Calculated properties

| Crystal | Space group | Case | Theory | Remark | Result | observed |
|---|---|---|---|---|---|---|
| ScGaAlInO<sub>6</sub> | R3, no. 146 | neutral Al-on-Sc antisite defect, periodic cell with 40 atoms | HSE03 | - | calculated width of the largest electronic gap close to E<sub>F</sub> 4.541 eV; calculated energy separation between the highest filled and lowest empty states 4.541 eV | - |
| Y<sub>2</sub>Ni<sub>2</sub>BiSb | R3m, no. 160 | - | PET-OMat-S (machine-learned potential) | - | G<sub>Hill</sub> 55.06 GPa; Hill Young's modulus E<sub>H</sub> 135.3 GPa; C<sub>11</sub> 155.2 GPa; C<sub>12</sub> 44.68 GPa; C<sub>13</sub> 50.63 GPa; C<sub>33</sub> 145.0 GPa | - |
| ordered Ge<sub>0.75</sub>Sn<sub>0.25</sub> | C2/m, no. 12 | (110) facet, film thickness: 8.0 Å, termination: H | WC | - | conduction band minimum below the vacuum level 3.52 eV | - |
| rock-salt lithium iodide | - | (001) facet, thickness t = 8.9 Å | PBEsol | - | ionization potential (IP) 6.02 eV | LiI (Fm-3m): ionisation energy = 7.3 eV (photoemission threshold) |
| HfNi | - | (001) surface slab, ca. 10 Å thick, outermost hafnium exchanged for zirconium | PW91 | - | work function φ 3.96 eV | - |
| CdMnTe<sub>2</sub> | P3m1, no. 156 | (11-20) facet, thickness t = 9.0 Å | PBEsol | not the ground state | calculated bandgap 0.43 eV | bulk CdMnTe2 (alloy, F-43m): band gap = 2.1 eV (293 K, optical absorption edge) |
| ordered Cd<sub>0.6</sub>Hg<sub>0.4</sub>S<sub>0.2</sub>Te<sub>0.8</sub> | Cm, no. 8 | - | LDA | - | ΔE<sub>f</sub> -0.31 eV atom⁻¹ | - |
| zirconium dioxide | Pca2<sub>1</sub>, no. 29 | neutral O vacancy (4-fold site), in the zirconium-rich limit, using a cell of 24 atoms | LDA | doubtful: it includes the strain energy of another functional's geometry | formation energy E<sub>f</sub> 0.83 eV | - |
| Hf4Se4Te3S | P3m1 | - | PBE+D3(BJ) | - | lattice parameter a 7.510 Å; length of lattice vector c 6.357 Å; calculated density 7.725 g/cm³; average nearest-neighbor distance 2.671 Å; mean interlayer d-spacing 6.357 Å | - |
| Ge<sub>2</sub>SnN<sub>4</sub> | R3m, no. 160 | - | PET-MAD-S 1.6 (machine-learned potential) | - | average volume per atom 11.0 A^3/atom | - |
| Sr4In2PN | Amm2 | - | PET-OMat-S (machine-learned potential) | - | G<sub>Hill</sub> 14.08 GPa; Hill Young's modulus E<sub>H</sub> 36.27 GPa; ν (Hill average) 0.288; v<sub>L</sub> (polycrystal) 3.343 km/s; S-wave velocity of the polycrystalline material 1.824 km/s; Debye temperature derived from elastic moduli 193.5 K | - |
| Co<sub>4</sub>Pt<sub>2</sub>Ni | C2/m, no. 12 | (100) facet, thickness t = 8.5 Å | optB88-vdW | - | magnetic moment 1.22 μB per atom | - |